DFT results

NiSnF6 (space group R-3), -1% uniaxial strain along [0001]; DFT-LDA; maximum local spin moment 1.677 μB; strain-induced change in total energy 0.210 meV atom⁻¹; σ_uniaxial (tensile > 0) -0.628 GPa
WVTe₄ (space group P-6m2); r²SCAN0; maximum local spin moment 1.755 μB
MgMnO3 (space group R-3); GGA-PBEsol (remark: not the ground state); maximum local spin moment 2.542 μB; vs observed: ordered moment = 2.527 μB (for Mn, 3 K, powder neutron diffraction)
BaMoF₆ (space group R-3m); PBEsol+U; maximum local spin moment 1.343 μB
LaMnSbO₆ (space group P312), biaxially strained by -3% in the (10-10) plane; GGA-PBEsol; maximum local spin moment 2.483 μB; strain-induced change in total energy 16.44 meV atom⁻¹; average of the two in-plane principal stresses (tension taken as positive) -6.762 GPa
CsFeF₆ (space group R-3m), at the lattice parameters of CsOsF₆; B1WC; maximum local spin moment 2.528 μB
CoPd₇ (space group Fm-3m); AM05; maximum local spin moment 0.000 μB
Sr₂Li₂CoO₂S₂ (space group I4/mmm); HSE; maximum local spin moment 2.430 μB